DFT results

crystal & space group & system & functional & remark & result & expt. \\
\hline
Cu2In2STe3 & C2 & - & PBE+U & - & average electron effective mass 0.05 m_0 & - \\
W4Se5Te3 & P3m1 & - & DFT-LDA & - & calculated maximum gap around the Fermi energy 0.534 eV; calculated highest occupied to lowest unoccupied eigenvalue gap 0.534 eV & - \\
zinc-blende indium antimonide(110) surface & F$\bar{4}$3m & 11.4 Å thick film & r²SCAN & doubtful: it includes the strain energy of another functional's geometry & surface energy 0.45 J m-2 & - \\
wurtzite AlN & P63mc & In substituting for Al, 1 in 18 & PET-MAD-S 1.6 (machine-learned potential) & - & substitution energy E$_{sub}$ 3.56 eV & - \\
triclinic ordered In$_{0.5}$Ga$_{0.25}$Al$_{0.25}$P & P1 & Ge$_{\mathrm{Ga}}$, ε$_{biaxial}$ = -2%, strain plane (001) in the ordered-cell basis, doping level 1/4 & GGA-PBEsol & - & unit cell dimension a 3.918 Å; b 6.787 Å; c lattice constant 7.086 Å; avg. dopant–NN distance (4 neighbors) 2.370 Å; relative change in volume per atom 0.583 % & - \\
trigonal Sn$_2$GeSTe$_2$(11$\bar{2}$0) surface & P3m1 & 4.2 Å thick film & r²SCAN & doubtful: it includes the strain energy of another functional's geometry & surface energy 0.13 J m-2 & - \\
3R-MoSSe & - & two-dimensional crystal, 5 layers thick & optB86b-vdW & doubtful & vacuum work function 6.07 eV & - \\
rhombohedral GeSb$_2$Se$_4$ & R3m & two-dimensional crystal, number of layers: 1 & AM05 & doubtful & CBM depth below vacuum 4.73 eV & - \\
nickeline (nickel arsenide) & P6$_3$/mmc & - & GGA-PBEsol & - & volume per atom 13.9 Å³ per atom & volume = 14.07 Å³/atom (diffraction) \\
alpha-cristobalite silica & - & - & SCAN & doubtful: it includes the strain energy of another functional's geometry & formation enthalpy -3.06 eV/atom & formation enthalpy = -909.5 kJ/mol (α-cristobalite, 298 K) \\
rhombohedral ordered Cd$_{0.5}$Zn$_{0.5}$Se & R3m & - & GGA-PBEsol & - & volume per atom 25.2 Å³ per atom & - \\
orthorhombic In$_2$Ir & Fddd & - & DFT-LDA & - & D(E) averaged from about 0.4 eV below to about 0.4 eV above E$_F$ 0.550 states/eV per atom & - \\
monoclinic AuLiI$_4$ & P2$_1$/c & two-dimensional crystal, 2 layers thick & r2SCAN+D3(BJ) & - & CBM depth below vacuum 5.50 eV & - \\
θ-TaN & P-6m2 & (11-20) surface, 7.4 Å film & GGA-PBE & - & vacuum work function 4.42 eV & TaN (phase not stated): work function = 4.3 eV (film, approximate, gate metal) \\
Ba2CuO3 & Immm & (001) surface, 12.9 Å film & r²SCAN & doubtful & D(E) averaged from about 0.2 eV below to about 0.2 eV above E$_F$ 0.113 states/eV per atom & - \\
monoclinic ordered Sn$_{0.5}$Si$_{2.5}$N$_4$ & Pm & neutral V$_{\mathrm{N}}$ (site 4 of 8), 28-atom simulation cell, with respect to the elemental phases & GGA-PBEsol & - & energy of formation 3.00 eV & - \\
fcc gold(111) surface & - & 7.0 Å thick film & DFT-LDA & doubtful & D(E) averaged from about 0.2 eV below to about 0.2 eV above E$_F$ 0.314 states/eV per atom & - \\
weberite-type La3TaO7 & Cmcm & - & r²SCAN & - & volume per atom 15.0 Å³ per atom & - \\
orthorhombic silicon carbide (SiC) & Cmc2$_1$ & In$_{\mathrm{Si}}$ (site 2 of 2), doped with 6.25% indium and biaxially strained by +2% in the (11$\bar{2}$0) plane & GGA-PBEsol & - & calculated highest occupied to lowest unoccupied eigenvalue gap 0.000 eV & - \\
GaAlN2 & P3m1 & - & PBE+D3(BJ) & - & calculated minimum vertical band gap 2.936 eV & - \\
monoclinic Zn$_2$CaP$_2$ & C2/m & - & GGA-PBEsol & - & volume per atom 18.5 Å³ per atom & Zn2CaP2 (P-3m1): volume = 19.31 Å³/atom (diffraction) \\
rhombohedral ordered Sc$_{0.2}$In$_{0.6}$Al$_{0.2}$N & R3m & neutral O$_{\mathrm{i}}$, 30-atom simulation cell, with respect to the elemental phases & DFT-LDA & doubtful: it includes the strain energy of another functional's geometry & energy of formation -1.50 eV & - \\
cubic cesium hexafluorosilicate (Cs$_2$SiF$_6$) & Fm$\bar{3}$m & (110) face, 6.3 Å thick film & r²SCAN & - & surface energy 0.18 J m-2 & - \\
trigonal ordered HfSe$_{1.5}$S$_{0.5}$ & P$\bar{3}$m1 & - & DFT-LDA & doubtful: it includes the strain energy of another functional's geometry & formation enthalpy -1.47 eV/atom & - \\